[r2SCAN] SnGeSiCO8 in Imm2, No. 44: volume = 11.7 Å³/atom
[PBEsol] Ru2PbSrO6 in I-42m, No. 121, -2% biaxial strain in the (110) plane: lattice constant a = 5.502 Å, lattice constant c = 7.781 Å, density = 8.367 g/cm³, mean distance to the nearest neighbour = 2.062 Å, shortest distance from O to its first shell of neighbours = 1.943 Å, longest distance from O to its first shell of neighbours = 2.024 Å
[PET-OMat-S (machine-learned potential)] CrLiOS in P3m1, No. 156 (remark: not the ground state): volume = 12.7 Å³/atom
[PET-OMAD-S (machine-learned potential)] AlGaAsSb in C2/m, No. 12: volume = 20.2 Å³/atom
[LDA] tetragonal BiOCl in P4/nmm, +1% uniaxial strain along [001]: volume = 17.8 Å³/atom; vs experiment: unstrained BiOCl (P4/nmm): volume 18.59 Å³/atom (diffraction)
[PET-OMat-S (machine-learned potential)] Ti2SiCN2 in P3m1, No. 156: elastic constant C11 = 87.42 GPa, elastic constant C12 = 535.1 GPa, elastic constant C13 = 115.9 GPa, elastic constant C33 = 534.0 GPa, elastic constant C44 = -248.2 GPa
[PBEsol] ZnMgO2 in Pmc21, No. 26: volume = 11.9 Å³/atom
[PBEsol] YCu2Er in Fm-3m: volume = 19.9 Å³/atom
[r²SCAN+D3(BJ)] GaAl2N3 in P3m1, +3% uniaxial strain along [0001]: mean electron mass = 0.25 m_e
[r2SCAN] Al2GaB3N6 in P3m1, No. 156, +4.5% shear strain between [11-20] and [1-100]: mean distance to the nearest neighbour = 1.644 Å, shortest distance from Al to its first shell of neighbours = 1.797 Å, longest distance from Al to its first shell of neighbours = 1.877 Å
[MACE-MPA-0 (machine-learned potential)] Li2TaNbS6 in R3 (remark: without LO-TO splitting): top optical phonon = 437 cm-1
[PBEsol] TiRb3F7 in P4/mbm, No. 127, +0.5% biaxial strain in the (001) plane: calculated band gap = 3.13 eV